Computed values

Crystal & Symmetry & System & Method & Remark & Result & experimental value \\
\hline
trigonal Ir-Rh-Cu compound IrRhCu$_2$ & P3m1 & - & PET-OMat-S (machine-learned potential) & without LO-TO splitting & highest Γ-point phonon frequency 242 cm⁻¹ & - \\
trigonal ordered In$_{0.5}$Al$_{0.5}$P & P3m1 & biaxially strained by -4.5% in the (0001) plane & SCAN & - & CBM effective mass 0.36 m_0 & - \\
rhombohedral NaLiN$_2$O$_6$ & R$\bar{3}$ & - & DFT-PBE & - & polycrystalline shear modulus in the Voigt-Reuss-Hill approximation 16.83 GPa; Hill Young's modulus E$_H$ 42.87 GPa; highest Γ-point phonon frequency of the simulation cell 1354 cm⁻¹; mixing energy relative to NaNO$_3$ and LiNO$_3$ in the R$\bar{3}$c structure 0.853 meV atom⁻¹; polycrystalline Poisson's ratio ν (Hill average) 0.274; isotropic aggregate V$_P$ 4.940 km s⁻¹ & - \\
hcp cadmium & P6$_3$/mmc & under 2 GPa & DFT (LDA) & - & cell volume per atom 20 Å3/atom & Cd (P63/mmc) at ambient pressure: volume 21.59 Å³/atom (diffraction) \\
NiAs-type SnCu & - & uniaxial strain ε = -2% along [0001] & DFT-PBEsol & - & average lateral strain 0.515 % & - \\
hcp rhenium & P6$_3$/mmc & - & DFT-r2SCAN & doubtful & average electron speed at the Fermi level 5.287 10⁵ m/s & - \\
rock-salt scandium phosphide & Fm$\bar{3}$m & - & DFT-r2SCAN & - & intrinsic resistivity at 300 K 15 uOhm cm & - \\
cubic zinc selenide & - & - & DFT (LDA) & - & cell volume per atom 22 Å3/atom & volume 22.55 Å³/atom (diffraction) \\
wurtzite zinc sulfide & P6$_3$mc & uniaxial strain ε = -0.5% along [0001] & DFT-r2SCAN & - & computed VBM–CBM gap 2.9 eV & unstrained ZnS (2H, P63mc): band gap 3.91 eV (2 K, gap at Gamma) \\
tetragonal Pb (lead) & I4$_1$/amd & - & DFT-PBEsol & - & D$_{calc}$ 11.05 g/cm³; average nearest-neighbour interatomic distance 3.181 angstrom; lattice constant a 6.145 angstrom; lattice parameter c 3.299 angstrom; average Pb-site bond length (6 nearest neighbors) 3.221 angstrom & Pb (Fm-3m): density 11.3 g/cm³ (300 K) \\
CdZnO2 & R3m & - & PET-OMAD-S (machine-learned potential) & - & polycrystalline shear modulus in the Voigt-Reuss-Hill approximation 25.46 GPa; Hill Young's modulus E$_H$ 71.17 GPa; elastic stiffness c11 148.7 GPa; elastic stiffness c12 88.33 GPa; elastic stiffness c13 93.38 GPa; elastic stiffness c33 211.3 GPa & - \\
cubic potassium bismuthide & - & using the K$_3$Sb cell parameters & PBEsol+D3(BJ) & - & CBM effective mass 0.06 m_0 & - \\
B3 beryllium telluride & - & - & PET-OMAD-S (machine-learned potential) & without LO-TO splitting & highest Γ-point phonon frequency 468 cm⁻¹ & BeTe (F-43m): highest zone-centre phonon 461 cm⁻¹ (film, Raman scattering) \\
AlB2-type titanium diboride & P6/mmm & biaxially strained by -1% in the (0001) plane & PET-OMat-S (machine-learned potential) & - & energy relative to the unstrained structure 3.585 meV atom⁻¹; mean in-plane stress σ$_∥$ (positive = tensile) -6.762 GPa & - \\
fergusonite LaNbO4 & C2/c & at 12 GPa & DFT-PBE & - & computed VBM–CBM gap 3.7 eV & LaNbO4 (C2/c): optical gap 4.35 eV (from a fit that allows for excitons, at an unstated temperature, by diffuse reflectance, on a powder) \\
CaCu5-type LaCu$_5$ & P6/mmm & - & DFT-r2SCAN & - & formation energy from the elements -0.1 eV/atom & formation enthalpy -75.7 kJ/mol (298 K) \\
hexagonal NbC (niobium carbide) & P$\bar{6}$m2 & using the MoC cell parameters & DFT-r2SCAN & - & 300 K lattice-scattering resistivity in the basal plane 43.92 uOhm cm; phonon-limited electrical resistivity ρ$_c$ at room temperature 41.04 uOhm cm; EPC constant λ 1.535; 300 K electron mean free path 1.903 nm & unstrained NbC (Fm-3m): resistivity 35 μΩ cm (298 K), electron–phonon coupling constant 0.61; unstrained NbC (cubic (A1), Fm-3m): resistivity 35 μΩ cm \\
VB & Cmcm & on the lattice of TaB & DFT-PBEsol & - & intrinsic resistivity at 300 K 26 uOhm cm & unstrained VB (CrB type, Cmcm): resistivity 35 μΩ cm \\
rhombohedral LuPO$_3$ & R$\bar{3}$c & - & DFT-PBEsol & without LO-TO splitting & highest Γ-point phonon frequency 498 cm⁻¹ & - \\
rock-salt CaS & Fm-3m & at 2 GPa & DFT-PBEsol & - & elastic stiffness c44 33.85 GPa; polycrystalline Poisson's ratio ν (Hill average) 0.236; isotropic aggregate V$_P$ 6.855 km s⁻¹; polycrystalline transverse sound velocity 4.029 km s⁻¹; θ$_D$ from the mean sound velocity 476.4 K & - \\
chalcopyrite AgGaSe2 & I-42d & - & GLLB-SC & - & directional harmonic mean hole mass ⟨1/m$_h$*⟩⁻¹ 0.213 m_0 & - \\
tetragonal HfVNbN$_3$ (hafnium vanadium niobium nitride) & I4mm & - & DFT-PBEsol & - & lowest optical-branch frequency at the BZ center (negative for an imaginary mode) 100.9 cm⁻¹ & - \\
fluorite-type SrCl2 & Fm-3m & at 1.5 GPa & DFT-PBEsol & without LO-TO splitting & highest Γ-point phonon frequency 192 cm⁻¹ & - \\
AuCu3-type ScIn$_3$ & - & using the YIn$_3$ cell parameters & DFT-PBEsol & - & density of states within about 0.2 eV of the Fermi energy 0.500 states/eV per atom; average electron speed at the Fermi level 6.307 10⁵ m/s; Drude ħω_p (rms average over x, y and z) 6.101 eV; product of resistivity and electron mean free path, averaged over directions 10.71 10⁻¹⁶ Ω m² & - \\